| Compound | Symmetry | Case | Functional | Remark | Result | lab value |
|---|---|---|---|---|---|---|
| InGa3S4 (indium gallium sulfide) | - | two-dimensional (2D) nanosheet | r²SCAN | - | max. Γ phonon freq. (computed cell) 361.0 cm^-1; mixing energy relative to isostructural GaS and InS sheets 21.28 meV/atom | - |
| tetragonal Bi2O2Se | I4/mmm | - | GGA-PBEsol | - | unit cell dimension a 3.871 angstrom; cell parameter along the c axis 12.14 angstrom; mass density 9.659 g/cc; mean nearest-neighbor separation 2.502 angstrom; minimum nearest-neighbour distance 2.313 angstrom | a = 3.88, c = 12.16 Å (tetragonal layered) |
| trigonal NbAlN2 (niobium aluminum nitride) | P-3m1 | (11-20) slab, 5.8 Å thick film | r²SCAN | - | E_vac − E_VBM 3.5 eV | - |
| zinc-blende FeN (110) surface | - | 9.0 Å thick film | r²SCAN | doubtful | vacuum work function 5.1 eV | - |
| In2GaAl3N6 | P31m | - | SevenNet-0 (machine-learned potential) | - | mean atomic volume 13 A^3/atom | - |
| rhombohedral double perovskite Ba2BiTaO6 | - | Vac_Ta^0, simulation box of 40 atoms | HSE03 | doubtful | total spin magnetic moment of the cell 1 μB | - |
| tetragonal Fe2B | I4/mcm | (101) surface, 4.8 Å film | MACE-MPA-0 (machine-learned potential) | - | surface formation energy 2.7 J/m2 | - |
| orthorhombic PtNiSi2 (platinum nickel silicide) | Pmn21 | (100) slab, 3.5 Å thick film | GGA-PBEsol | - | density of states within about 0.2 eV of the Fermi energy 0.724 states/eV per atom | - |
| orthorhombic Mg3SeTe2 | Imm2 | Al_Mg (next to 1 Se and 3 Te), 1 out of 15 | GGA-PBEsol | doubtful | energy of substitution 2.1 eV | - |
| ZrO2 | C2/m | (100) surface, 6.3 Å film | r²SCAN | - | mean nearest-neighbor separation 2.005 angstrom; film thickness t from the outermost nuclear positions 4.362 angstrom; minimum nearest-neighbour distance 1.955 angstrom | - |
| ZrTaC2 | P4/mmm | - | LDA | doubtful | density of states within about 0.4 eV of the Fermi energy 0.288 states/eV per atom | - |
| orthorhombic NiCo2Si6 (nickel cobalt silicide) | Immm | (100) slab, 3.8 Å thick film | GGA-PBEsol | - | vacuum work function 4.8 eV | - |
| hexagonal Co3Zn2O8 (cobalt zinc oxide) | P63mc | Cu_Zn (4-fold site), 1 out of 4 | LDA+U | - | calculated HOMO-LUMO energy gap ΔEHL 0.000 eV | - |
| InAlN2 | P3m1 | (11-20) surface, 8.3 Å film | HSE | - | E_vac − E_VBM 6.0 eV | - |
| monoclinic HfZrSe2Te2 | P2/m | S_Te, 1 out of 8 | LDA | doubtful: it includes the strain energy of another functional's geometry | energy of substitution -1.4 eV | - |
| hexagonal Sr-Mg compound SrMg2 | P63/mmc | O_i^0, 36-atom host supercell, Mg-rich regime | MACE-MPA-0 (machine-learned potential) | - | defect formation energy -4.7 eV | - |